DFT results

Compound  Space group  Method  Volume per atom [A^3/atom]  experimental value
TiCrTa2O8  Imm2  CHGNet 0.3.0 (machine-learned potential)  12  -
Li2MnO2  P-3m1  PBEsol  9  volume = 9.38 Å³/atom (diffraction)
AlGa3O6  Pm  MACE-MPA-0+D3(BJ) (machine-learned potential)  10  -
L12 Pd3Fe  -  PBE  15  -